Relaxed structures from a DFT study of Ag on Zn's site in ZnO (P63mc)

They can include metastable forms and reference structures, such as a clean host or a free molecule. Learned potentials proposed many of the starting structures, and made any amorphous part.

The host's own cell (ZnO), relaxed in HSE06 with the lattice held:
{"group": "P6_3mc", "cell": {"a": 3.235, "c": 5.212}, "sites": [["O", "2b", "1/3", "2/3", 0.3794], ["Zn", "2b", "1/3", "2/3", 0.9996]]}

The host's own cell (ZnO), relaxed in DD-RSH-CAM with the lattice held:
{"group": "P6_3mc", "cell": {"a": 3.235, "c": 5.212}, "sites": [["O", "2b", "1/3", "2/3", 0.3796], ["Zn", "2b", "1/3", "2/3", 0.9994]]}
